First-principles data

Calculations on Ga2Al4PAs5 (P3m1) with PBEsol yield an a-axis lattice constant of 3.977 Å, a c-axis length of 19.63 Å, a D_calc of 4.031 g/cm^3, an average distance from each atom to its closest neighbor of 2.431 Å, a minimum first-shell distance around P of 2.381 Å and a longest center-to-vertex distance in the P coordination polyhedron of 2.411 Å.
Calculations on Ti2Mn2FeO8 (Cmce, #64) with PBE+U yield an a-axis lattice constant of 6.162 Å, a cell length b of 12.01 Å and a c-axis length of 8.403 Å.
With PBE, we obtain for delafossite RhCuO2 (under biaxial strain of +2.4% in the (0001) plane) an a-axis lattice constant of 3.197 Å, a c-axis length of 16.85 Å, a D_calc of 6.628 g/cm^3, an average distance from each atom to its closest neighbor of 1.905 Å, a minimum first-shell distance around O of 1.846 Å and a longest center-to-vertex distance in the O coordination polyhedron of 2.082 Å. When unstrained RhCuO2 (R-3m) is measured, a = 3.075, c = 17.165 Å (diffraction).
With PBEsol, we obtain for AlGa3As4 (Pm, #6) (under biaxial strain of -2% in the (001) plane) an a-axis lattice constant of 6.801 Å, a cell length b of 3.935 Å, a c-axis length of 13.33 Å, a D_calc of 4.989 g/cm^3, an average distance from each atom to its closest neighbor of 2.428 Å and a minimum first-shell distance around Ga of 2.428 Å.
With r2SCAN, we obtain for VPbS2 (P63/mmc) (-2% biaxial strain in the (11-20) plane) an a-axis lattice constant of 3.236 Å, a c-axis length of 17.02 Å, a D_calc of 6.836 g/cm^3, an average distance from each atom to its closest neighbor of 2.463 Å, a minimum first-shell distance around Pb of 2.846 Å and a longest center-to-vertex distance in the Pb coordination polyhedron of 3.308 Å.
With PBE+D3(BJ), we obtain for BiSbSeTe2 (Cm) (+1.5% biaxial strain in the (001) plane) an a-axis lattice constant of 20.43 Å, a cell length b of 4.303 Å, a c-axis length of 7.257 Å, a D_calc of 6.976 g/cm^3, an average distance from each atom to its closest neighbor of 2.981 Å and a minimum first-shell distance around Se of 2.857 Å.
With PBE, we obtain for Sn3NiSb (P4_2/mnm, #136) an a-axis lattice constant of 10.98 Å and a c-axis length of 3.924 Å.
Calculations on InGaN2 (P3m1) with PBE yield an a-axis lattice constant of 3.398 Å, a c-axis length of 16.69 Å, a D_calc of 6.345 g/cm^3, an average distance from each atom to its closest neighbor of 2.028 Å, a minimum first-shell distance around N of 1.947 Å and a longest center-to-vertex distance in the N coordination polyhedron of 2.200 Å.
Calculations on CdMg2PI2Cl (P4/mmm, #123) with PBE yield an a-axis lattice constant of 5.681 Å, a c-axis length of 5.850 Å, a D_calc of 4.233 g/cm^3, an average distance from each atom to its closest neighbor of 2.840 Å, a minimum first-shell distance around Cl of 2.840 Å and a longest center-to-vertex distance in the Cl coordination polyhedron of 2.840 Å.
Calculations on w-BN (P63mc) (+1.2% biaxial strain in the (0001) plane) with PBE yield an a-axis lattice constant of 2.584 Å, a c-axis length of 4.217 Å, a D_calc of 3.381 g/cm^3, an average distance from each atom to its closest neighbor of 1.580 Å, a minimum first-shell distance around N of 1.580 Å and a longest center-to-vertex distance in the N coordination polyhedron of 1.582 Å. Experiment gives unstrained BN (wurtzite, P63mc) a = 2.54 Å (powder, X-ray diffraction) and a density of 3.48 g/cm³ (300 K).
With r2SCAN+D3(BJ), we obtain for beta-SiBr4 (under biaxial strain of +0.5% in the (100) plane) an a-axis lattice constant of 10.04 Å, a cell length b of 6.710 Å, a c-axis length of 10.22 Å, a D_calc of 3.432 g/cm^3, an average distance from each atom to its closest neighbor of 2.194 Å and a minimum first-shell distance around Si of 2.193 Å. In the lab, SiBr4 (P21/c) shows a = 10.285, b = 6.763, c = 10.377 Å (single crystal, 271 K, single-crystal X-ray diffraction, on the paper's own axes). In the lab, unstrained SiBr4 (phase not stated) shows a density of 3.292 g/cm³ (194 K, solid).
With PBE, we obtain for Zn5Se2Te3 (I-4m2, #119) (uniaxial strain ε = -3% along [001]) an a-axis lattice constant of 4.302 Å, a c-axis length of 29.01 Å, a D_calc of 5.367 g/cm^3, an average distance from each atom to its closest neighbor of 2.572 Å, a minimum first-shell distance around Se of 2.525 Å and a longest center-to-vertex distance in the Se coordination polyhedron of 2.526 Å.
With PBEsol, we obtain for TiO2 (P3121) (+2.4% biaxial strain in the (0001) plane) an a-axis lattice constant of 5.849 Å, a c-axis length of 6.073 Å, a D_calc of 2.211 g/cm^3, an average distance from each atom to its closest neighbor of 1.814 Å, a minimum first-shell distance around Ti of 1.814 Å and a longest center-to-vertex distance in the Ti coordination polyhedron of 1.815 Å. In the lab, unstrained TiO2 (rutile, P42/mnm) shows a density of 4.2 g/cm³.
Calculations on NiAs-type MoN (uniaxial strain ε = +1% along [1-100]) with LDA yield an a-axis lattice constant of 2.839 Å, a c-axis length of 5.599 Å, a D_calc of 9.400 g/cm^3, an average distance from each atom to its closest neighbor of 2.151 Å, a minimum first-shell distance around N of 2.151 Å and a longest center-to-vertex distance in the N coordination polyhedron of 2.153 Å. When unstrained MoN (hexagonal) is measured, the density is 9.18 g/cm³ (theoretical density).
With rev-vdW-DF2, we obtain for WMoTe4 (P-6m2) (-3% biaxial strain in the (0001) plane) an a-axis lattice constant of 3.443 Å, a c-axis length of 14.33 Å, a D_calc of 8.920 g/cm^3, an average distance from each atom to its closest neighbor of 2.725 Å, a minimum first-shell distance around Mo of 2.722 Å and a longest center-to-vertex distance in the Mo coordination polyhedron of 2.722 Å.
With PBEsol, we obtain for a 2D form of TiZrHf2S8 an a-axis lattice constant of 3.555 Å, a cell length b of 12.30 Å, an average distance from each atom to its closest neighbor of 2.483 Å and a thickness d from the bottommost to the topmost atom of 2.967 Å.
Calculations on CuO (P4_2/mmc, #131) (under biaxial strain of +1% in the (001) plane) with LDA yield an a-axis lattice constant of 2.888 Å, a c-axis length of 5.018 Å, a D_calc of 6.310 g/cm^3, an average distance from each atom to its closest neighbor of 1.913 Å, a minimum first-shell distance around Cu of 1.913 Å and a longest center-to-vertex distance in the Cu coordination polyhedron of 1.913 Å. When unstrained CuO (monoclinic, C2/c) is measured, the density is 6.4 g/cm³ (298 K).
Calculations on MnFe2Ni9 (P-3m1) (+1.5% uniaxial strain along [1-100]) with PBEsol yield an a-axis lattice constant of 4.992 Å, a c-axis length of 6.039 Å, a D_calc of 8.944 g/cm^3, an average distance from each atom to its closest neighbor of 2.454 Å, a minimum first-shell distance around Fe of 2.459 Å and a longest center-to-vertex distance in the Fe coordination polyhedron of 2.497 Å.
With PBE+U, we obtain for FeCu2Cs3F9 (P4/mmm, #123) an a-axis lattice constant of 4.098 Å and a c-axis length of 15.46 Å.
Calculations on Al2CoRu (I4/mmm, #139) with PBEsol yield an a-axis lattice constant of 4.112 Å, a c-axis length of 11.70 Å, a D_calc of 7.185 g/cm^3 and an average distance from each atom to its closest neighbor of 2.518 Å.
With PBEsol, we obtain for α-Mg an a-axis lattice constant of 3.180 Å, a c-axis length of 5.138 Å, a D_calc of 1.794 g/cm^3, an average distance from each atom to its closest neighbor of 3.158 Å, a minimum first-shell distance around Mg of 3.158 Å and a longest center-to-vertex distance in the Mg coordination polyhedron of 3.180 Å. Experiment gives it a = 3.2 Å (hcp) and a density of 1.738 g/cm³ (near STP).
With PBE, we obtain for Zr3VN4 (Pm-3m) an a-axis lattice constant of 4.521 Å, a D_calc of 6.841 g/cm^3, an average distance from each atom to its closest neighbor of 2.260 Å, a minimum first-shell distance around V of 2.260 Å and a longest center-to-vertex distance in the V coordination polyhedron of 2.260 Å.
Calculations on Al2NP (P3m1, #156) (uniaxial strain ε = +1.2% along [1-100]) with PBE yield an a-axis lattice constant of 3.516 Å, a c-axis length of 5.779 Å, a D_calc of 2.677 g/cm^3, an average distance from each atom to its closest neighbor of 2.037 Å, a minimum first-shell distance around P of 2.262 Å and a longest center-to-vertex distance in the P coordination polyhedron of 2.373 Å.
Calculations on SiIn (I-4m2, #119) (at p = 0.5 GPa) with PBEsol yield an a-axis lattice constant of 5.307 Å, a c-axis length of 2.908 Å, a D_calc of 5.794 g/cm^3, an average distance from each atom to its closest neighbor of 2.751 Å, a minimum first-shell distance around Si of 2.751 Å and a longest center-to-vertex distance in the Si coordination polyhedron of 2.908 Å.